With r²SCAN, at 300 K with vibrations, we obtain for rock salt BaO (Fm-3m, #225) a r2SCAN volume at room temperature including vibrational effects of 21.62 Å^3/atom. Calculations on α-MgH2 (P42/mnm) with r²SCAN, at 300 K with vibrations yield a r2SCAN volume at room temperature including vibrational effects of 10.47 Å^3/atom. In the lab, it shows a volume of 10.27 Å³/atom (diffraction).